tetragonal Au1 Ba2 Co1 N1 [P4/mmm], 3 GPa by r²SCAN+rVV10 -> average volume per atom 22 Å³/atom
MgZn5S4Se2 [P3m1], -2% biaxial strain in the (0001) plane by optPBE-vdW -> average volume per atom 21 Å³/atom
cubic Ca1 In1 Li1 Lu1 [F-43m] by HSE12s+SOC -> average volume per atom 27 Å³/atom
In4As3Bi [Amm2] by SOGGA -> average volume per atom 30 Å³/atom
rhombohedral BaTiO3 by TPSS -> average volume per atom 13 Å³/atom; vs experimental value: volume = 12.83 Å³/atom (diffraction)
Zn2ZrO4 [Imma] by DFT-PBEsol -> average volume per atom 12 Å³/atom
cubic F1 H3 Sr2 [Pn-3m] by DFT-PBEsol -> average volume per atom 16 Å³/atom
trigonal Al1 As2 B3 P2 [P3m1], (0001) biaxial strain, ε = +2% by GFN1-xTB (tight binding) -> average volume per atom 15 Å³/atom
trigonal S2 Te2 W1 Zr1 [P3m1] by vdW-DF2 -> average volume per atom 27 Å³/atom
monoclinic Ag1 As1 Cl6 Na1 [C2] by optB88-vdW -> average volume per atom 25 Å³/atom
tetragonal Si1 Ta1 Ti1 [P4/nmm] by DFT-HSE06 -> average volume per atom 16 Å³/atom
tetragonal ordered PbSe0.25Te0.75 [P4/mmm], (110) biaxial strain, ε = -1.5% by DFT-r2SCAN -> average volume per atom 33 Å³/atom
tetragonal Ag2 As1 Au1 Se4 [I-4] by DFT-r2SCAN -> average volume per atom 26 Å³/atom
cubic Co1 Ge1 Pt1 [F-43m] by DFT-PBEsol -> average volume per atom 15 Å³/atom
cubic Hf3 Zn1 [Pm-3m] by WC -> average volume per atom 19 Å³/atom
1T-TiTe2 [P-3m1], +1% uniaxial strain along [1-100] by r²SCAN+D3(BJ) -> average volume per atom 27 Å³/atom; vs experimental value: unstrained TiTe2 (P-3m1): volume = 26.76 Å³/atom (diffraction)
tetragonal B1 Bi1 Si2 [I-42d] by DFT-PBEsol -> average volume per atom 19 Å³/atom
monoclinic Al2 Ga1 In1 N6 Sc2 [Pm] by SevenNet-l3i5 (machine-learned potential) -> average volume per atom 10 Å³/atom
orthorhombic Hf1 O4 Sn1 [Pmmm] by DFT-PBEsol -> average volume per atom 12 Å³/atom
tetragonal C1 Mg1 N2 [I-42d] by N12 -> average volume per atom 14 Å³/atom
monoclinic Be5 Nb1 O6 [C2/m] by MS-PBEl -> average volume per atom 8 Å³/atom
orthorhombic Mg1 O3 V1 [Cmcm], (100) biaxial strain, ε = +0.8% by DFT-HSE06 -> average volume per atom 14 Å³/atom; vs experimental value: unstrained Mg1 O3 V1 (Cmmm): volume = 13.88 Å³/atom (diffraction)
trigonal Hf1 S4 Se2 Sn2 [P-3m1] by DFT (LDA) -> average volume per atom 22 Å³/atom
tetragonal Ca1 Ga3 La2 [P4/mmm], +1.2% strain applied along the [001] axis by DFT-PBEsol -> average volume per atom 25 Å³/atom
rhombohedral Ca1 Si1 Zn2 [R-3m] by DFT-r2SCAN -> average volume per atom 20 Å³/atom
cubic diamond (C) by AFQMC -> average volume per atom 6 Å³/atom; vs experimental value: volume = 5.67 Å³/atom (diffraction)
monoclinic Cd2 K1 Rb1 S4 Sr1 [Cm] by SG4 -> average volume per atom 28 Å³/atom
rhombohedral Al3 Hf2 Pd1 [R-3m] by DFT-PBEsol -> average volume per atom 17 Å³/atom
monoclinic Bi1 Br2 Ca4 P1 [P2/m] by MS-B86bl -> average volume per atom 32 Å³/atom
trigonal O1 Rb6 Te2 [P-3m1] by PBEsol+D4 -> average volume per atom 35 Å³/atom
O3-NaCoO2 [R-3m], +1% biaxial strain in the (0001) plane by DFT-r2SCAN -> average volume per atom 9 Å³/atom
cubic MnZrF6 [Fm-3m], -0.5% biaxial strain in the (001) plane by DFT-PBEsol -> average volume per atom 17 Å³/atom